GFN1-xTB (tight binding) run on InGaAl2NAs3 (Amm2) (remark: doubtful: it relaxed to a cell whose proportions differ from the given one's by over 8%) finished: atomic volume = 19.5 Å³ per atom
DFT (PBE) run on MgCu2 (I4/mmm), under uniaxial strain of -3% in the [100] direction finished: atomic volume = 14.4 Å³ per atom [experiment: unstrained MgCu2 (Fd-3m): volume = 14.42 Å³/atom (diffraction)]
DFT (PBE) run on TaSn (P-3m1) finished: atomic volume = 24.8 Å³ per atom
DFT (LDA) run on GeSnO4 (Cmmm) finished: atomic volume = 10.5 Å³ per atom
DFT (r2SCAN) run on HfZrTi2Si4 (Pmmm), P = 6 GPa finished: atomic volume = 15.4 Å³ per atom
PET-OMat-S (machine-learned potential) run on Cr2NiO3 (P-3m1) finished: atomic volume = 10.4 Å³ per atom
DFT (PBEsol) run on GeSi3O8 (C2), P = 16 GPa finished: atomic volume = 10.1 Å³ per atom
PET-OMat-S (machine-learned potential) run on In4SbAs3 (Amm2) finished: atomic volume = 31.4 Å³ per atom